Computed values

C15 MgZn2 (Fd-3m, #227); GGA-PBE; average volume per atom 16 A^3/atom [measured: MgZn2 (P63/mmc): volume 16.23 Å³/atom (diffraction)]
Li4GeCS6 (Cm, #8); PBE+D3(BJ) (remark: doubtful); hole effective mass (harmonic mean over directions) 0.921 m0
MnCo2Al (I4/mmm, #139); GGA-PBEsol; calculated VBM–CBM gap 0.0 eV
TlBiSeTe (R3m, #160), -3% biaxial strain in the (0001) plane; revPBE (remark: doubtful: so small a gap may close between the k-points); calculated VBM–CBM gap 0.0 eV
WRuO4 (Cmmm), +2% biaxial strain in the (010) plane; GGA-PBE; average volume per atom 11 A^3/atom
GeCrTe3, freestanding sheet, +3.2% biaxial strain in its plane; DFT-LDA; largest local spin magnetic moment μ_spin 2.810 μB
2H-SiC (P63mc), +2.4% biaxial strain in the (10-10) plane; MEAM (force field) (remark: without LO-TO splitting); highest-frequency Γ mode without LO–TO splitting 1170 1/cm [measured: unstrained SiC (3-layer polytype, F-43m): highest zone-centre phonon 795 cm⁻¹ (Raman)]
ScLuO3 (R-3c, #167); r²SCAN; formation energy per atom -3.6 eV per atom
InAl5N6 (Cm, #8), +2.4% biaxial strain in the (100) plane; GGA-PBEsol; elastic strain energy 13.25 meV per atom; average in-plane stress (tensile positive) 7.835 GPa
NbC (R3m); rev-vdW-DF2; N(E) within ~0.2 eV of EF 0.435 states/eV per atom; ⟨vF⟩ 3.005 10⁵ m/s
ordered NbAs0.25P0.75 (Cm, #8), +3% biaxial strain in the (001) plane, other dimensions held; DFT-LDA (remark: doubtful); N(E) within ~0.2 eV of EF 0.170 states/eV per atom; elastic strain energy 37.00 meV per atom
Nb3WO8 (Cmmm); SevenNet-0 (machine-learned potential) (remark: doubtful: it relaxed to a cell whose proportions differ from the given one's by over 8%); polycrystalline shear modulus in the Voigt-Reuss-Hill approximation 60.14 GPa; Young's modulus (Voigt–Reuss–Hill average) 164.8 GPa; Poisson's ratio (Hill) 0.370; polycrystalline longitudinal sound velocity 6.655 km s⁻¹; polycrystalline transverse sound velocity 3.024 km s⁻¹; Debye temperature from elastic constants 438.2 K